With GGA-PBEsol, we obtain for Sr2PbTiO6 (space group I4/m, #87) (remark: doubtful) a harmonic average of the effective mass of holes over crystal directions of 2.285 m₀.
Calculations on Fe7Co (space group C2/m) (+3% uniaxial strain along [001], other dimensions held) with GGA-PBE yield a net spin moment of 2.36 μB per atom.
Calculations on NiAl3 (space group R-3m) (+0.75% biaxial strain in the (0001) plane) with GGA-PBEsol (remark: doubtful) yield a mean magnitude of the group velocity on the Fermi surface of 6.530 10⁵ m/s.
With SevenNet-l3i5 (machine-learned potential), we obtain for AuO2 (space group Cmcm, #63) (remark: doubtful: it includes the strain energy of another functional's geometry) a formation energy of 0.21 eV atom⁻¹.
With AM05, we obtain for Te-I a C44 of 40.73 GPa, a Poisson's ratio νH in the Hill approximation of 0.225, a speed of sound (longitudinal, polycrystalline) of 3.019 km/s, an aggregate shear-wave velocity VS of 1.798 km/s and an elastic Debye temperature θD of 184.1 K. When it is measured, the C44 is 31.4 GPa (trigonal, single crystal), the Poisson's ratio is 0.33 (hexagonal), the longitudinal speed of sound is 2610 m/s (hexagonal, 293 K), the transverse speed of sound is 1.41 km/s (polycrystal, 98% dense, ultrasonic pulse-echo) and the Debye temperature is 153 K (trigonal).
Calculations on In3GaTeSe3 (space group P3m1, #156) (under 2 GPa) with HSE06@PBE yield a calculated band gap of 0.73 eV.
Calculations on In3GaAlSb5 (space group R3m) with r2SCAN meta-GGA yield a formation energy of -0.22 eV atom⁻¹.
With PBE+D3, we obtain for ordered AlSe0.75S0.25 (space group P3m1, #156) a formation energy of -0.76 eV atom⁻¹.